DFT results

formula & symmetry & system & lab value & functional & remark & volume [Å³/atom] \\
\hline
Fe$_3$Co$_2$ & C2/m & -1% biaxial strain in the (010) plane & - & PBE & - & 11 \\
monoclinic InGaAl2As2Sb2 & #5 & - & - & SevenNet-l3i5 (machine-learned potential) & - & 28 \\
manganese sulfide & Fm$\bar{3}$m & - & volume 17.82 Å³/atom (diffraction) & PET-OMat-S (machine-learned potential) & not the ground state & 15 \\
Mn$_2$Si$_5$ & P4/mmm & - & - & PBE & - & 14 \\
MgHg3S4 & Pm & - & - & r2SCAN & - & 25 \\
Bi$_4$SbO$_4$I & C2/m & - & - & SevenNet-0 (machine-learned potential) & - & 22 \\
yttrium tantalate & P4/nbm & - & YTaO4 (P2/c): volume 12.22 Å³/atom (diffraction) & SevenNet-l3i5 (machine-learned potential) & - & 12 \\
Pd$_5$Hg & P3m1 & +1% biaxial strain in the (11-20) plane & - & SevenNet-0 (machine-learned potential) & - & 17 \\
CsCd$_4$As$_3$ & P4/mmm & - & volume 27.29 Å³/atom (200 K, diffraction) & PET-MAD-S 1.6 (machine-learned potential) & - & 28 \\
CdMgTe$_2$ & P3m1 & - & - & PET-OMAD-S (machine-learned potential) & - & 34 \\
CaPbO2 & Pmma & - & - & LDA & - & 15 \\
Mg$_6$Sb$_3$As & R$\bar{3}$m & - & - & MACE-MPA-0 (machine-learned potential) & - & 28 \\
Zr4Al2CN & P312 & - & - & PET-OMat-S (machine-learned potential) & - & 17 \\
platinum & - & at 10 GPa & Pt (Fm-3m) at ambient pressure: volume 15.08 Å³/atom (diffraction) & EAM (force field) & - & 15 \\
bcc antimony & - & - & Sb (R-3m): volume 30.14 Å³/atom (diffraction) & PET-OMAD-S (machine-learned potential) & - & 26 \\
Cs$_2$AgCuO$_2$ & C2/m & - & - & MACE-MPA-0 (machine-learned potential) & - & 29 \\
RbOs$_2$C$_6$ & Fd$\bar{3}$m & - & - & PBEsol & - & 19 \\
CdHgZnTe$_3$ & Cm & - & - & PET-OMAD-S (machine-learned potential) & - & 32 \\
Cs$_2$PdAuF$_6$ & Fm$\bar{3}$m & - & - & PET-MAD-S 1.6 (machine-learned potential) & - & 18 \\
TiMo$_2$ & I4/mmm & - & - & PET-OMAD-S (machine-learned potential) & - & 15 \\
LiTaO3 & R-3c & - & LiTaO3 (R3c): volume 10.57 Å³/atom (293 K, diffraction) & PBEsol & - & 11 \\
SnGe & P6$_3$/mmc & - & - & AM05 & doubtful: it relaxed to a cell whose proportions differ from the given one's by over 8% & 23 \\
TaVF & Cm & +2% biaxial strain in the (001) plane & - & LDA & - & 13 \\
SnTiSi$_2$O$_8$ & Pmmm & - & - & rigid-ion Morse (force field) & - & 10 \\
L12 Cu$_3$Ag & - & -1% biaxial strain in the (001) plane & - & AM05 & - & 13 \\
MoReS$_4$ & R3m & at 3 GPa & - & r2SCAN+D3(BJ) & - & 17 \\
Sn$_2$SSe & R$\bar{3}$m & - & - & SevenNet-0 (machine-learned potential) & - & 26 \\
CdCaO2 & P-4m2 & - & - & PET-OMat-S (machine-learned potential) & - & 17 \\
K$_4$AgAuBi$_2$ & C2/m & -0.5% biaxial strain in the (100) plane & - & PBEsol & - & 34 \\
L12 Pt3Ga & Pm-3m & - & Pt3Ga (P4/mbm): volume 14.76 Å³/atom (diffraction) & PBE & - & 15 \\
Ge3Si3N8 & C2 & - & - & MACE-MPA-0 (machine-learned potential) & - & 11 \\
CoCdB2 & Amm2 & at 2.5 GPa & - & LDA & - & 10 \\